First-principles data

| crystal | space group | system | theory | remark | volume [Å³ per atom] | measured |
|---|---|---|---|---|---|---|
| WTa2Al | P42/mmc | - | r²SCAN | - | 16.6 | - |
| SiCl₃ | R3̄, #148 | pressurized to 4 GPa | LDA | - | 21.0 | - |
| C₂BrNO | P1̄, #2 | - | SevenNet-l3i5+D3(BJ) (machine-learned potential) | - | 20.2 | - |
| spinel ZnGa2O4 | Fd-3m | - | r²SCAN | - | 10.3 | - |
| inverse Heusler CoFe₂Si | - | - | PBEsol | - | 10.6 | - |
| CsRbHg2Bi2 | P4mm | - | HSE06 | - | 38.9 | - |
| AlGaB₃N₅ | R3m, #160 | - | BEEF-vdW | - | 8.0 | - |
| AlGa₂N₂P | Imm2, #44 | biaxial ε∥ = +1.6%, (001) plane | PBEsol | - | 13.9 | - |
| InNaO₂ | I4̄2d, #122 | - | r²SCAN+D3(BJ) | doubtful: it relaxed to a cell whose proportions differ from the given one's by over 8% | 14.8 | - |
| CoBa₂Ge | Cm, #8 | - | r²SCAN | doubtful | 37.0 | - |
| SnGe3STe3 | Pm | - | r²SCAN | - | 28.1 | - |
| AlGa₃N₂As₂ | R3m, #160 | - | HSE06 | - | 16.6 | - |
| Al₄InSbAs₄ | Imm2, #44 | - | MACE-MPA-0 (machine-learned potential) | - | 25.7 | - |
| PtPdRh₈ | P4/m, #83 | - | LDA | - | 13.5 | - |
| Hg₄CdSeTe₄ | R3m, #160 | biaxial ε∥ = +4.5%, (112̄0) plane | SevenNet-l3i5 (machine-learned potential) | - | 37.5 | - |
| Ni₂CoZr₃Si₃ | P6̄2m, #189 | - | PET-OMat-S (machine-learned potential) | - | 14.8 | - |
| RbTaF6 | Fm-3m | +3% uniaxial strain along [111] | vdW-DF-C09 | - | 24.3 | - |
| PtZrO₄ | I4₁md, #109 | - | MS-B86bl | - | 12.1 | - |
| TlRbS | P3m1, #156 | - | PBEsol | - | 33.3 | - |
| V8CrW3 | C2/m | - | MACE-MPA-0 (machine-learned potential) | - | 14.1 | - |
| CdSiP₂ chalcopyrite | - | pressurized to 1 GPa | PBEsol | - | 20.7 | - |
| NaO2Cl | C2/c | - | PBEsol | - | 15.0 | - |
| ZnAgZr₂ | Pmm2, #25 | - | LDA | - | 18.0 | - |
| Pt₂Ta | I4/mmm, #139 | - | PBEsol | - | 15.9 | Pt2Ta (Cmcm): volume = 15.90 Å³/atom (diffraction) |
| Hf₂CN | I4₁/amd, #141 | - | PBEsol | - | 11.8 | - |
| CaPt2GaGe | I4mm | - | PET-OMat-S (machine-learned potential) | - | 19.0 | - |
| Cd₄PdY | F4̄3m, #216 | - | r²SCAN | doubtful: two programs disagree under PBEsol | 21.2 | - |
| cubic double perovskite WZnBa₂O₆ | - | - | PBEsol | - | 13.2 | volume = 13.37 Å³/atom (diffraction) |
| Li3PTeSe3 | Cm | +0.75% biaxial strain in the (100) plane | PBEsol | - | 23.9 | - |
| Al₄ZnMgO₈ | R3m, #160 | - | r²SCAN | - | 9.4 | - |
| TiK₂H₆ | P6̄2m, #189 | - | PET-OMat-S+D3(BJ) (machine-learned potential) | - | 11.1 | - |
| rocksalt CdS | Fm3̄m, #225 | biaxial ε∥ = +0.5%, (110) plane | PBEsol | - | 19.9 | unstrained CdS (F-43m): volume = 24.81 Å³/atom (diffraction) |